Calculated properties

Compound & Space group & System & Method & Remark & Result & experiment \\
\hline
CoPd₃ & P6₃/mmc, No. 194 & - & r2SCAN meta-GGA & - & volume 14 A^3/atom & - \\
HfO₄Zr & P4̄m2, No. 115 & +1.2% uniaxial strain along [001] & DFT (PBEsol) & without LO-TO splitting & top zone-centre optical mode 658 cm-1 & - \\
Zr3Mo2Si3 & P63/mcm & - & MACE-MPA-0 (machine-learned potential) & without LO-TO splitting & top zone-centre optical mode 336 cm-1 & - \\
BiAs & R3m & - & DFT (PBE) & - & volume 29 A^3/atom & - \\
Al₃As₂P & Imm2, No. 44 & - & PET-OMAD-S (machine-learned potential) & - & formation enthalpy -0.5 eV/atom & - \\
NaCl-type SbSn & - & +1% uniaxial strain along [001] & DFT-LDA & - & lowest q = 0 optical phonon frequency ν_opt (minus sign if imaginary) 63.47 cm-1 & - \\
HfSSe & P2/m & - & PBE+D3(BJ) & - & unit cell dimension a 5.942 Å; cell length b 3.662 Å; unit-cell edge length c 6.327 Å; mass per unit volume 6.986 g/cm^3; nearest-neighbor distance averaged over all atoms 2.585 Å; conventional unit-cell parameter β 91.16 deg & - \\
LuCuNI & P3m1 & - & DFT (PBEsol) & - & volume 19 A^3/atom & - \\
TaTe4 & P4/mcc & - & DFT (PBEsol) & - & shear modulus (VRH average) 17.65 GPa; modulus of elasticity (Hill average) 46.10 GPa; second-order elastic constant C11 86.79 GPa; second-order elastic constant C12 26.75 GPa; second-order elastic constant C13 10.74 GPa; second-order elastic constant C33 86.62 GPa & - \\
As₄GaSc₃ & P3m1, No. 156 & - & DFT (PBEsol) & - & bulk modulus B 61 GPa & - \\
HfO₈SiTiZr & I4̄m2, No. 119 & -0.8% biaxial strain in the (001) plane & DFT (PBE) & - & unit cell dimension a 6.690 Å; unit-cell edge length c 6.248 Å; mass per unit volume 5.625 g/cm^3; nearest-neighbor distance averaged over all atoms 1.789 Å; distance from titanium to the closest atom in its first coordination shell 1.798 Å; maximum first-shell bond length around titanium 1.798 Å & - \\
AlCN₃Nb₃ & Pmm2, No. 25 & - & r2SCAN meta-GGA & - & formation enthalpy -1.0 eV/atom & - \\
Al₃HfNi₃Zr₂ & Amm2, No. 38 & +0.75% biaxial strain in the (001) plane & MACE-MPA-0 (machine-learned potential) & - & volume 16 A^3/atom & - \\
10H-SiC & P3m1 & at 10 GPa & DFT (PBE) & - & effective mass of electrons 0.48 m0 & SiC (phase not stated) at ambient pressure: electron mass = 0.6 m_e (mean value) \\
NiCu4 & R-3m & +2.4% uniaxial strain along [0001] & MEAM (force field) & - & volume 12 A^3/atom & - \\
Ba₂Ca₂MgO₈Pd₃ & P4/mmm, No. 123 & - & MACE-MPA-0 (machine-learned potential) & - & lowest q = 0 optical phonon frequency ν_opt (minus sign if imaginary) -100.2 cm-1 & - \\
beta-Ti & - & - & DFT (PBE) & - & electronic density of states near the Fermi level (within about 0.2 eV) 2.316 states/eV per atom; ⟨vF⟩ 2.972 10⁵ m/s & - \\
Cd₂Cl₃P₃Zr₂ & C2/m, No. 12 & on the lattice of Cd2Ti2P3Cl3 & PBE+D3(BJ) & - & effective mass of electrons 0.67 m0 & - \\
Fe & Fm3̄m, No. 225 & - & DFT (PBE) & doubtful & volume 10 A^3/atom & volume = 11.58 Å³/atom (diffraction) \\
Se3Cl2 & P21/c & -1.2% uniaxial strain along [100] & PBE+D3(BJ) & - & volume 26 A^3/atom & - \\
GeO₆Si₂ & C222, No. 21 & +2.4% biaxial strain in the (100) plane & r2SCAN meta-GGA & - & unit cell dimension a 4.998 Å; cell length b 9.232 Å; unit-cell edge length c 5.785 Å; mass per unit volume 2.797 g/cm^3; nearest-neighbor distance averaged over all atoms 1.629 Å; distance from oxygen to the closest atom in its first coordination shell 1.611 Å & - \\
Al₂NiRu & P4/mmm, No. 123 & +3.6% uniaxial strain along [001] & DFT-LDA & - & unit cell dimension a 2.917 Å; unit-cell edge length c 5.826 Å; mass per unit volume 7.158 g/cm^3; nearest-neighbor distance averaged over all atoms 2.521 Å; distance from nickel to the closest atom in its first coordination shell 2.516 Å; maximum first-shell bond length around nickel 2.917 Å & - \\
FeGaMo & I4mm, No. 107 & +1.2% uniaxial strain along [001] & SevenNet-0 (machine-learned potential) & doubtful: it relaxed to a cell whose proportions differ from the given one's by over 8% & volume 14 A^3/atom & - \\
ilmenite MgO₃Ti & - & -3% uniaxial strain along [11-20] & DFT (PBEsol) & - & volume 10 A^3/atom & unstrained MgO3Ti (R-3): volume = 10.26 Å³/atom (diffraction) \\
orthorhombic MgN₂Si & Pna2₁, No. 33 & -3% biaxial strain in the (100) plane, other dimensions held & HSE06@PBE & - & theoretical E_gap 6.1 eV & unstrained MgN2Si (Pna21): band gap = 5.6 eV (X-ray emission and absorption) \\
HfTaC2 & R-3m & - & DFT (PBE) & - & formation enthalpy -0.9 eV/atom & - \\
Ag₃Cu₂NiSn₂ & Pmm2, No. 25 & -0.5% biaxial strain in the (010) plane & DFT-LDA & - & volume 15 A^3/atom & - \\
CdCu₃O₈Sn₂ & Imm2, No. 44 & - & MACE-MPA-0 (machine-learned potential) & - & lowest q = 0 optical phonon frequency ν_opt (minus sign if imaginary) 39.95 cm-1 & - \\
S₈SnTi₂W & C2/m, No. 12 & +1% uniaxial strain along [001] & DFT (PBE) & - & unit cell dimension a 11.74 Å; cell length b 6.929 Å; unit-cell edge length c 7.522 Å; mass per unit volume 4.212 g/cm^3; nearest-neighbor distance averaged over all atoms 2.440 Å; distance from titanium to the closest atom in its first coordination shell 2.429 Å & - \\
Na₂NbO₆Ta & P4/m, No. 83 & - & DFT (PBE) & - & volume 12 A^3/atom & - \\
MgZnO2 & R-3m & - & rigid-ion Morse (force field) & - & shear modulus (VRH average) 106.7 GPa; modulus of elasticity (Hill average) 267.1 GPa; relative total energy (Cm phase taken as zero) -94.79 meV per atom & - \\
IrNi3Ge2Si2 & Pm & +1.5% biaxial strain in the (100) plane & DFT (PBEsol) & - & volume 13 A^3/atom & - \\